| compound | space group | expt. | method | result |
|---|---|---|---|---|
| YRu2Ga3 | Cmcm | - | r²SCAN | colour parameter L* 77; color coordinate a* 2; yellowness (b*) 11; metric chroma C*_ab 11 |
| Cs3Cr2I9 | R-3c | volume = 42.49 Å³/atom (diffraction) | r2SCAN+U+rVV10 | mean atomic volume 40.1 A^3/atom |
| MnFeAl2 | I4/mmm | - | r²SCAN | single-crystal elastic constant C11 165 GPa; single-crystal elastic constant C12 119 GPa; single-crystal elastic constant C13 86.8 GPa; single-crystal elastic constant C33 161 GPa; single-crystal elastic constant C44 112 GPa; single-crystal elastic constant C66 140 GPa |
| Rb2PbO3 | Pnma | - | r²SCAN | single-crystal elastic constant C11 109 GPa; single-crystal elastic constant C12 15.4 GPa; single-crystal elastic constant C13 31.9 GPa; single-crystal elastic constant C22 71.8 GPa; single-crystal elastic constant C23 31.8 GPa; single-crystal elastic constant C33 59.8 GPa |
| Ni7In2GaAs2 | C2/m | - | r²SCAN | As 4p partial density of states at the Fermi level per eV per As atom 0.27 |
| Li2Tl2SeS3 | C2 | - | r²SCAN | m_n* at 15° to the bc-plane normal 0.35 m_e; electron effective mass perpendicular to that direction 0.28 m_e |
| Nb5Ru6In | P2/m | - | r²SCAN | V_zz at the In nucleus -3.56 ×10²¹ V/m²; η of the EFG at In 0.53; abs(C_Q) for In 66.4 MHz; highest NQR transition frequency for In 10.8 MHz |
| Sc3PtGaAl2Ge2 | Amm2 | - | r²SCAN | λ at the reflectance dip 420 nm; R_min at the reflectivity dip 47 % |